Computed values

HSE06 run on orthorhombic SiGe3(010) (space group No. 44), H-terminated 13.1 Å slab finished: calculated min. direct gap = 1.064 eV
PBE run on tetragonal WO3(100) (space group No. 130), t_film = 13.2 Å finished: calculated min. direct gap = 1.101 eV; vs expt.: bulk WO3 (P21/c): smallest direct gap = 3.5 eV (direct optical gap, photoelectrochemical)
rSCAN run on InCl (space group Cmcm), (100) surface, 8.6 Å film finished: calculated min. direct gap = 1.970 eV
HSE06@PBE run on orthorhombic Al2SeS(100) (space group No. 31), t_film = 7.5 Å finished: calculated min. direct gap = 2.073 eV
SCAN run on vacancy-ordered double perovskite PdRb2Cl6(111) (space group No. 225), t_film = 11.4 Å finished: calculated min. direct gap = 1.679 eV
PBE run on orthorhombic Zn2CdMgO4 (space group No. 38) finished: calculated min. direct gap = 0.743 eV
LDA run on orthorhombic TiAg2BaS4(010) (space group No. 23), t_film = 10.5 Å finished: calculated min. direct gap = 0.698 eV
PBEsol run on orthorhombic HfO2(100) (space group No. 29), t_film = 10.5 Å finished: calculated min. direct gap = 4.048 eV; vs expt.: bulk HfO2 (monoclinic, P21/c): smallest direct gap = 5.61 eV (powder, 300 K, diffuse reflectance)
PBE0@PBE run on sinoite (Si2N2O), (110) surface, t_film = 18.8 Å finished: calculated min. direct gap = 6.245 eV
PBEsol run on WMoSe4 (space group Pmmn), sheet, 1 layer finished: calculated min. direct gap = 1.529 eV; vs expt.: bulk WMoSe4 (alloy, P63/mmc): smallest direct gap = 1.56 eV (optical absorption at room temperature)
HSE06@PBE run on orthorhombic Ta2O5(010) (space group No. 59), t_film = 19.5 Å finished: calculated min. direct gap = 3.931 eV; vs expt.: bulk Ta2O5 (Amm2): band gap = 4.0 eV (powder, diffuse reflectance)
HSE06@PBE run on rhombohedral BiSbS3 (space group No. 160), 2D form, 1 layer thick finished: calculated min. direct gap = 1.697 eV
PBE+D3 run on monoclinic Bi3SbTe6 (space group No. 8) (remark: doubtful: the gap is so narrow that the bands may be crossed or inverted) finished: calculated min. direct gap = 0.140 eV
HSE06 run on monoclinic AlInO3(010) (space group No. 9), t_film = 12.1 Å finished: calculated min. direct gap = 3.724 eV
PBE+D3(BJ) run on GaTe (space group R3m), sheet, 3 layers finished: calculated min. direct gap = 1.023 eV; vs expt.: GaTe (P63/mmc): smallest direct gap = 1.45 eV (film, optical transmission)
PBE+D3 run on orthorhombic MgSiN2(100) (space group No. 33), t_film = 10.6 Å finished: calculated min. direct gap = 2.357 eV; vs expt.: MgSiN2 (Pna21): smallest direct gap = 6.35 eV (film, optical transmittance)
PBE+D3 run on Ga2PSb (space group P3m1), (11-20) surface, 4.1 Å film finished: calculated min. direct gap = 1.594 eV
HSE06@PBE run on zincblende SiGe(110), H-terminated 4.0 Å slab finished: calculated min. direct gap = 2.908 eV
HSE06@PBE run on orthorhombic Ag2Na3F5(010) (space group No. 71), t_film = 7.3 Å finished: calculated min. direct gap = 3.490 eV
HSE06 run on half-Heusler PdScSb(110) (space group No. 216), t_film = 4.4 Å finished: calculated min. direct gap = 0.874 eV
HSE06@PBE run on orthorhombic AlGaTlP3(010) (space group No. 44), t_film = 6.0 Å finished: calculated min. direct gap = 1.565 eV
LDA run on rhombohedral Sc2Se2Te (space group No. 160), 2D form, 1 layer thick finished: calculated min. direct gap = 1.016 eV
PBEsol run on rhombohedral AlGaO3 (space group No. 148) finished: calculated min. direct gap = 4.199 eV; vs expt.: AlGaO3 (alloy, R-3c): band gap = 6.45 eV (film, XPS energy-loss onset)
PBE0@PBE run on pyrite-type ZnSe2 (space group Pa-3), (110) surface, 8.8 Å film finished: calculated min. direct gap = 2.611 eV